DFT results

cubic Cl₆Rb₂Se in Fm3̄m | r2SCAN+rVV10 | magnetization M 0.00 μB/atom
RbF3 in Ibam | r2SCAN+rVV10 | magnetization M 0.00 μB/atom
LaAlBr in P-3m1 | isotropic Eliashberg theory in PBEsol | T_c (isotropic Migdal–Eliashberg) 0.0 K
rhombohedral CaCuLi₆Mg₂ in R3̄m | a learned potential, which relaxed it where DFT didn't | relaxed volume (MLIP only) 21.13 A^3/atom | MLFF formation energy at the MLFF-optimized geometry 0.007 eV/atom | E_hull (ML potential only, no DFT relaxation) 53 meV/atom
orthorhombic MgS₄Sc₂ in Imma | hybrid DFT (HSE06) | mean atomic volume 20.2 A^3/atom [experimental value: MgS4Sc2 (Fd-3m): volume = 21.43 Å³/atom (diffraction)]
orthorhombic AgCaMg in Pnma | r2SCAN, for the best-conducting or the mean polarisation (remark: above a zero of ε1 at 4.93 eV that is too damped to count) | ħω_p of the lowest plasmon (most conductive polarisation or polarisation average) 8.98 eV
cubic BGeSc₃ in Pm3̄m | DFT (r2SCAN) | mean atomic volume 19.0 A^3/atom
ThCr2Si2-type As₂BaRu₂ | DFT (PBEsol) | ω_log 13.7 meV | product λ⟨ω²⟩ of EPC constant and mean square phonon frequency 70 meV²